Calculated properties

formula  space group  system  theory  remark  highest spin moment of any atom [μ_B]  experiment
angelellite (Fe$_4$As$_2$O$_{11}$)  -  -  r2SCAN+rVV10  not the ground state  4.046  ordered moment 4.37 μB (for Fe, neutron powder diffraction)
tetragonal Cs₂RuCl₂Br₄  I4/mmm  -  DFT (r2SCAN)  -  1.484  -
NbGaF$_6$ (niobium gallium fluoride)  R$\bar{3}$  zirconium at the niobium position, on 1 of 4 sublattice sites  hybrid DFT (HSE06)  -  0.193  -
SmNbO$_4$ (samarium orthoniobate)  C2/c  (010)-oriented surface, 5.5 Å thick film  DFT (r2SCAN)  -  4.909  -
NiGaO$_3$ (nickel gallium oxide)  R$\bar{3}$  (001)-oriented surface, 8.8 Å thick film  DFT (PBEsol)  -  1.356  -
CrVP2O8F2  P-1  -  DFT-LDA  -  2.815  -
CrCdO6I  P312  -  r2SCAN+rVV10  not the ground state  2.516  -
NaBiHf$_2$O$_6$ (sodium bismuth hafnium oxide)  C2/m  vanadium at the hafnium position, on 1 of 6 sublattice sites  hybrid DFT (HSE06)  doubtful: differences from other cells or methods may come from unequal k-meshes, smearings or other settings  0.770  -
Rb$_2$AgVSe$_4$ (rubidium silver vanadium selenide)  Fddd  (100)-oriented surface, 7.4 Å thick film  vdW-DF2  -  2.080  -
TlCr5Se8  C2/m  -  r2SCAN+rVV10  -  3.067  -
γ-MnO2  C2/m  (001) surface, 6.0 Å film  DFT (r2SCAN)  not the ground state  2.660  -
Cs2NaTiCl6  -  (110) film, about 11 Å thick, with Br for the outermost Cl  hybrid DFT (HSE06)  -  0.881  -
MoCo2Pt  I-4m2  (100) surface, 3.7 Å film  DFT (r2SCAN)  -  1.957  -
UNCl (uranium nitride chloride)  P4/nmm  -  OFR2  -  1.947  -
Zn13AgTi14O42  R3  -  r2SCAN+D3(BJ)  -  0.421  -
YGe2NbO8  I-4m2  Fe substituting for Ge (site 1 of 2), 1 in 6  WC  -  3.052  -
ThCrS$_3$ (thorium chromium sulfide)  Pnma  (001)-oriented surface, 11.7 Å thick film  TM  not the ground state  3.268  -
Sc$_7$NiBr$_{12}$ (scandium nickel bromide)  R$\bar{3}$  -  DFT (PBEsol)  doubtful: the moment doesn't fit the electron count, so bands are partly filled on this k-mesh  0.388  -
CuSiO$_3$ (copper(II) metasilicate)  Pmma  bismuth at the silicon position, on 1 of 6 sublattice sites  rVV10  not the ground state  0.625  -
NaTl$_2$CrCl$_6$ (sodium thallium chromium chloride)  P$\bar{3}$m1  (10$\bar{1}$0)-oriented surface, 6.0 Å thick film  r2SCAN+rVV10  -  2.807  -
ZrTiMoO$_6$ (zirconium titanium molybdenum oxide)  P1  -  hybrid DFT (HSE06)  -  1.651  -
Ag3MnF7  -  (010) film, about 11 Å thick (on the ordered crystal's own axes), with Na for the outermost Ag  hybrid DFT (HSE06)  -  2.705  -
GdCuOSe(100) slab  P4/nmm  7.8 Å thick film  hybrid DFT (HSE06)  -  6.932  -
tetragonal rutile vanadium(IV) oxide  -  -  hybrid DFT (HSE06)  -  1.021  -